Formula; Space group; Case; Theory; Calculated Eg [eV]; measured
Ga5P2As3; I-4m2; -; WC; 0.9; GaAs0.6P0.4 (alloy, F-43m): band gap 1.91 eV (300 K)
MAX-phase niobium germanium carbide; -; -; r²SCAN+SOC; 0.0; band gap 0 eV (a metal, no gap)
ScSrSb; P4/nmm, #129; -; HSEsol; 0.0; -
ZnAsS₃; C2/m, #12; +0.5% biaxial strain in the (001) plane; DD-r²SCANH; 3.0; -